{"formula": "Sc₅Pb₃", "sg": "P6₃/mcm, no. 193", "xc": "r2SCAN+rVV10", "volumetric mass density [g/cc]": 7.33, "formation energy with respect to competing phases [meV per atom]": -73, "atomization energy per atom [eV per atom]": 4.41, "DOS at the Fermi level [per eV per atom]": 0.62}
{"formula": "ordered Mg₀.₂₅Zn₀.₇₅Se", "sg": "I4̄2m, no. 121", "case": "neutral V(Se), under selenium-rich conditions", "xc": "r2SCAN+rVV10", "formation energy [eV]": 3.9}
{"formula": "Ir", "case": "(111) slab", "xc": "r2SCAN+rVV10", "E_vac − E_F [eV]": 5.6, "measured": "work function 5.76 eV (fcc, (111) face, listed as experimental)"}
{"formula": "wurtzite ZnO", "sg": "P63mc", "case": "interstitial Ni", "xc": "r2SCAN, against HSE06's band edges", "depth of the donor charge transition level from the CBM [eV]": 0.21, "depth ΔE of the deepest defect level from the closer of E_c and E_v [eV]": 0.44}
{"formula": "LaSc2O4", "sg": "Cmcm", "xc": "r2SCAN+rVV10", "volume per atom [Å^3/atom]": 13}
{"formula": "BaC4O4", "sg": "I4/mcm", "case": "(100) surface", "xc": "r2SCAN meta-GGA", "VBM depth below vacuum [eV]": 5.3}
{"formula": "Cu₃PO₄", "sg": "C2/m, no. 12", "case": "spin polarization neglected", "xc": "r2SCANh", "calculated energy band gap [eV]": 1.5}
{"formula": "Co3Ta4Se12", "sg": "P-1", "xc": "HSE06 hybrid DFT", "calculated minimum direct energy gap [eV]": 0.39}
{"formula": "Li₃Ce₄O₄S₄", "sg": "I4̄2m, no. 121", "case": "(114) slab", "xc": "r2SCAN meta-GGA", "remark": "may be polar", "surface energy per unit area [J/m²]": 0.8}
{"formula": "Zr₂MnFe₃", "sg": "R3̄m, no. 166", "case": "neutral V(Fe)", "xc": "r2SCAN meta-GGA", "net magnetic moment of the vacancy supercell relative to the pristine supercell [Bohr magnetons]": -1.48}
{"formula": "Lu15Cu16WO48", "sg": "Cm", "xc": "r2SCAN+U", "volumetric mass density [g/cc]": 8.82, "formation energy with respect to competing phases [meV per atom]": 104}
{"formula": "Os₂B₃", "sg": "P6₃/mmc, no. 194", "case": "(101̄0) slab", "xc": "the study of adsorption in HSE06+D4 (starting from r2SCAN's structures)", "energy of adsorption of hydrogen from D4-corrected HSE06 [eV]": -0.88, "adsorption energy E_ads of CO calculated using HSE06 with the D4 dispersion correction [eV]": -2.73, "difference in adsorption energies (H minus CO) at the HSE06-D4 level [eV]": 1.85}